DD-PBE0 predicts that a substitutional chlorine impurity (Cl_O) in low-density (5.24 g cm⁻³) amorphous InGaZnO₄ (O site originally coordinated by two Ga (1.84, 1.84 Å) and one Zn (2.04 Å), Fermi level at the CBM, referenced to ½Cl₂ and ½O₂) (remark: a learned potential made the glass; not checked against measurements; one site in one model) has a formation energy in charge state +1 of 2.40 eV and a formation energy in charge state -1 of 2.90 eV.
ωB97M-V//ωB97X-D3(BJ) predicts that the gas-phase dissociation SiMe3(NH2)⁺ → SiMe2(NH2) + CH3⁺ (remark: not checked against measurements) has a dissociation energy D_0 of 4.93 eV.
rev-vdW-DF2 predicts that Sb in place of one Rh atom in the top plane of the stepped Rh(211) surface has a signed vertical distance of Sb above the clean slab's top atoms of 0.23 Å, a Sb offset from the lattice site of 0.25 Å, a shortest d(Sb–Rh) of 2.73 Å, a q_Bader(Sb) of 0.41 e and a max. host atom displacement of 0.07 Å.
DFT (PBEsol) predicts that Heusler ScPd₂Sn [Fm3̄m, cubic] has an a of 6.493 Å. When it is measured, a = 6.509 Å (powder X-ray diffraction).
optB88-vdW//rev-vdW-DF2 predicts that MoO2I2 adsorbed on Mo(110) precovered with 10.7 H per nm² (1.12 nm² cell) (remark: the same calculation in rev-vdW-DF2 missed its lab check on clean surfaces; it may split as it lands) has an E_ads (negative if bound) of -4.40 eV and a change in E_ads with respect to the pristine surface (positive = less strongly bound) of 1.74 eV.
r2SCAN+rVV10 predicts that tetragonal P42/nmc HfO₂ co-doped with Al on 12.5% of cation sites and F on 6.25% of anion sites (zero stress, one Hf₂₈Al₄O₆₀F₄ special quasirandom structure (SQS)) (remark: this method missed its lab check; a more distorted form of the stress-free polar phase is lower; the tetragonal cell is distorted, and is tetragonal only on average) has an energy difference from the polar Pca2_1 phase, E − E(Pca2_1) of -17.7 meV per formula unit.
CCSD(T) with measured sublimation enthalpies and rev-vdW-DF2's formation energy of the solid predicts that the reaction consuming 2 Ru(CO)₄(g) and 3 SiH₃N(CH₃)₂(g) and releasing 3 CH₃NCH₂(g), 8 CO(g) and 6 H₂(g) per Ru₂Si₃(s) formed has a change in enthalpy on reaction, ΔH, at 298 K of 1.32 eV.
PBEsol + non-self-consistent spin-orbit coupling on rescaled r2SCAN geometries predicts that a free-standing 1.16 nm thick (110) film of Ag [Fm3̄m, cubic] (8 ML thick) has a Fermi-level DOS per atom of 0.303 states/(eV atom).